DFT results

formula, space group, system, theory, remark, result, expt.
monoclinic C2ZnN2S2, P21/c, -, MACE-MPA-0+D3(BJ) (machine-learned potential), -, wavenumber of the lowest-lying optical phonon at the Brillouin zone centre (negative if imaginary) -58.99 1/cm, -
orthorhombic TiIrSi, Pnma, -, r2SCAN, -, bulk modulus 227 GPa, -
rhombohedral ordered K0.5Na0.5BaBr3, R3, -, r2SCAN, -, lattice constant a 8.055 Å; c lattice constant 21.09 Å; crystal density 3.430 g/cm³; average nearest-neighbor distance ⟨dNN⟩ 3.078 Å; minimum first-shell coordination distance d_min of Ba 3.192 Å; largest Ba–ligand distance in the first coordination shell 3.270 Å, -
orthorhombic Sr3PbTe4, Pmmm, -, PET-MAD-S 1.6 (machine-learned potential), -, Hill-averaged shear modulus GH 21.87 GPa; isotropic Young's modulus in the Voigt–Reuss–Hill (VRH) scheme 54.82 GPa; VRH Poisson's ratio 0.254; polycrystalline longitudinal sound velocity 3.459 km/s; transverse wave speed cT in a polycrystalline solid 1.988 km/s; ΘD (elastic) 197.6 K, -
rhombohedral WTi2TaC4, R3m, -, optB88-vdW, doubtful: it includes the strain energy of another functional's geometry, E_f -0.7 eV/atom, -
monoclinic LiNa2SbSeS3, Cm, -, r2SCAN, -, E_f -0.9 eV/atom, -
wurtzite ZnO, P63mc, -1% uniaxial strain along [11-20], PBEsol, -, strain-induced change in total energy 0.427 meV per atom; longitudinal stress in uniaxial tension (+) or compression (−) -1.158 GPa, -
trigonal CsZnSbCl6, P312, -, r2SCAN, -, average ε∞ 2.971; orientationally averaged refractive index in the long-wavelength limit 1.724; double refraction (ne − no) -0.188, -
BaIrZn3, I4mm, -, PBEsol, without LO-TO splitting, highest phonon wavenumber at q = 0 (without LO–TO splitting) 215 1/cm, -
LiCa2NSe, P4/mmm, -, PBEsol, -, wavenumber of the lowest-lying optical phonon at the Brillouin zone centre (negative if imaginary) 107.3 1/cm, -
cubic Mg6Al2N, Fm-3m, -, rev-vdW-DF2, -, V/N 18 Å^3/atom, -
monoclinic ordered In0.5Ga0.25Al0.25As0.25Sb0.75, Cm, -, PET-OMAD-S+D3(BJ) (machine-learned potential), -, bulk modulus 52 GPa, -
rhombohedral ordered Mg0.5Cd0.5Se, R3m, -, r2SCAN, without LO-TO splitting, highest phonon wavenumber at q = 0 (without LO–TO splitting) 283 1/cm, -
tetragonal Hf5BN4, I4/m, at 1.5 GPa, PET-OMAD-S (machine-learned potential), without LO-TO splitting, highest phonon wavenumber at q = 0 (without LO–TO splitting) 674 1/cm, -
rhombohedral BeHg2ZnTe4, R3m, -, r2SCAN, without LO-TO splitting, highest phonon wavenumber at q = 0 (without LO–TO splitting) 458 1/cm, -
tetragonal GaNbO4, I-4, -, PBEsol, without LO-TO splitting, highest phonon wavenumber at q = 0 (without LO–TO splitting) 1013 1/cm, -
monoclinic Ca2SnF8, C2/m, -, RS-DDH, -, calculated lowest direct bandgap 10.13 eV, -
orthorhombic ordered KAuSe0.5S0.5, Pmc21, -, HSE06, -, calculated band gap 2.9 eV, -
anticotunnite Li2O, -, -, rigid-ion Morse (force field), -, V/N 8 Å^3/atom, Li2O (Fm-3m): volume = 8.26 Å³/atom (diffraction)
tetragonal CaZn3Al, I4mm, -, optB88-vdW, -, V/N 19 Å^3/atom, -
rhombohedral Pb7Si, R3m, -, PBEsol, -, elastic constant C33 54.35 GPa; elastic constant C44 9.61 GPa; VRH Poisson's ratio 0.358; polycrystalline longitudinal sound velocity 2.405 km/s; transverse wave speed cT in a polycrystalline solid 1.129 km/s; ΘD (elastic) 112.4 K, -
trigonal LiAlSe2, P-3m1, -, HSE06, -, electron effective mass 0.35 m0, -
tetragonal AlPSe4, I-4, -, PBEsol, -, E_f -0.4 eV/atom, -
Ga7N2P2As3, R3m, +0.75% biaxial strain in the (0001) plane, r2SCAN, -, wavenumber of the lowest-lying optical phonon at the Brillouin zone centre (negative if imaginary) 39.82 1/cm, -